Computed values

Calculations on the (100) surface of VAlO3 (space group P21/m) (9.8 Å film) with r²SCAN (remark: not the ground state) yield a VBM depth below vacuum of 4.95 eV.

With HSE06, we obtain for a sheet of Pb2SBr2 (space group Cmcm) (1 layer) a VBM depth below vacuum of 5.89 eV.

With rVV10, we obtain for a 2D form of GeSe (space group R-3m, no. 166) (3 layers) (remark: doubtful) a VBM depth below vacuum of 4.29 eV. Experimentally, GeSe (orthorhombic (GeS-type, Pnma)) has an ionisation energy of 5.47 eV (photoemission).

With PBEsol, we obtain for a (100)-oriented surface of CdTe (space group Pbca, no. 61) (7.8 Å film) a VBM depth below vacuum of 5.35 eV. In experiments on CdTe (F-43m), the ionisation energy is 5.8 eV.

Calculations on the (110) surface of Mg2Nb2O7 (space group C2/m) (15.5 Å film) with PBEsol yield a VBM depth below vacuum of 7.22 eV.

Calculations on the (001) surface of SrMgGe (space group Pnma) (4.2 Å film) with HSE06 yield a VBM depth below vacuum of 2.50 eV.

With HSE06, we obtain for a (100) film of Sr2RhCuO6 (about 10 Å thick, with C for the outermost O) (remark: doubtful: the k-points may have missed a band edge, or a crossing of bands) a VBM depth below vacuum of 4.98 eV.

With r²SCAN, we obtain for a 2D form of ordered InSe0.25S0.75 (remark: doubtful) a VBM depth below vacuum of 6.44 eV.

With HSEsol, we obtain for a (010)-oriented surface of Mg2Te3Zn (space group Cc, no. 9) (20.1 Å film) a VBM depth below vacuum of 6.20 eV.

With r2SCAN+D3(BJ), we obtain for a (10-10)-oriented surface of BaO3Pd (space group P63mc, no. 186) (4.9 Å film) a VBM depth below vacuum of 3.64 eV.

With PBEsol, we obtain for a (11-20)-oriented surface of InScSe2 (space group R-3m, no. 166) (7.7 Å film) a VBM depth below vacuum of 4.40 eV.

Calculations on a (110) film of LiCl (about 12 Å thick, with Ag for the outermost Li) with PBEsol+D3(BJ) yield a VBM depth below vacuum of 5.81 eV.

With optB88-vdW, we obtain for a sheet of Ca2MnI6 (space group R-3) (2 layers) a VBM depth below vacuum of 6.10 eV.

Calculations on a (100)-oriented surface of ordered Rb0.8K0.2F (space group I4/m, no. 87) (8.8 Å film) with SCAN+rVV10 yield a VBM depth below vacuum of 5.84 eV.

Calculations on a (001)-oriented surface of Ba2F6Pb (space group Immm, no. 71) (12.8 Å film) with PBEsol+D3(BJ) yield a VBM depth below vacuum of 5.35 eV.

Calculations on the (010) surface of CsGaCl3 (space group P-1) (13.3 Å film) with r2SCAN-L yield a VBM depth below vacuum of 5.93 eV.

With HSE12, we obtain for the (110) surface of GaAlBi2 (space group I-42d) (4.5 Å film) a VBM depth below vacuum of 4.95 eV.

Calculations on a (010)-oriented surface of CLiNS (space group Pnma, no. 62) (7.3 Å film) with r2SCAN+D3(BJ)-ATM (remark: doubtful: the cells may differ in a second way, such as a distortion that only some of them made, so their differences needn't come from the stated change) yield a VBM depth below vacuum of 6.62 eV.

With r2SCAN+rVV10, we obtain for a (010)-oriented surface of Pb3SSeTe (space group P21/m, no. 11) (8.7 Å film) a VBM depth below vacuum of 4.96 eV.

With r²SCAN, we obtain for the (100) surface of Na5HCl4 (space group I4/mmm) (5.9 Å film) a VBM depth below vacuum of 4.82 eV.

With MVS, we obtain for the (100) surface of FrRb4H5 (space group Immm) (8.5 Å film) a VBM depth below vacuum of 3.35 eV.

Calculations on a (110)-oriented surface of AsBiSe (space group Pnma, no. 62) (5.2 Å film) with PBEsol yield a VBM depth below vacuum of 4.23 eV.

Calculations on a (0001)-oriented surface of Sc2Te3 (space group R-3c, no. 167) (6.6 Å film) with optPBE-vdW yield a VBM depth below vacuum of 4.88 eV.

Calculations on a (010)-oriented surface of GaGeMg2 (space group P21/m, no. 11) (4.0 Å film) with r2SCAN+SOC yield a VBM depth below vacuum of 3.97 eV.

With HSE06, we obtain for the (001) surface of Li4SeO5 (space group C2/c) (11.6 Å film) a VBM depth below vacuum of 6.63 eV.

With r²SCAN, we obtain for a 2D form of CoC4N2H4Cl2 (space group Cmmm, no. 65) (1 layer) a VBM depth below vacuum of 5.24 eV.

With HSE03, we obtain for a 2D form of I2PdSe6 (space group P-1, no. 2) (2 layers) a VBM depth below vacuum of 6.13 eV.

Calculations on a (100)-oriented surface of BiLa2N (space group P4/nmm, no. 129) (7.2 Å film) with BEEF-vdW yield a VBM depth below vacuum of 3.16 eV.

With HLE17, we obtain for a (11-20)-oriented surface of AlHPRb (space group P63mc, no. 186) (9.9 Å film) a VBM depth below vacuum of 4.20 eV.

Calculations on a (11-20)-oriented surface of ordered Cd0.2Hg0.6Zn0.2Te (space group R3m, no. 160) (4.5 Å film) with PBEsol yield a VBM depth below vacuum of 5.13 eV.

Calculations on a (11-20)-oriented surface of ordered SrAuP0.5As0.5 (space group P-6m2, no. 187) (4.4 Å film) with r²SCAN yield a VBM depth below vacuum of 3.69 eV.

Calculations on the (10-10) surface of AgF (space group P63/mmc) (7.9 Å film) with r2SCAN+SOC yield a VBM depth below vacuum of 5.31 eV.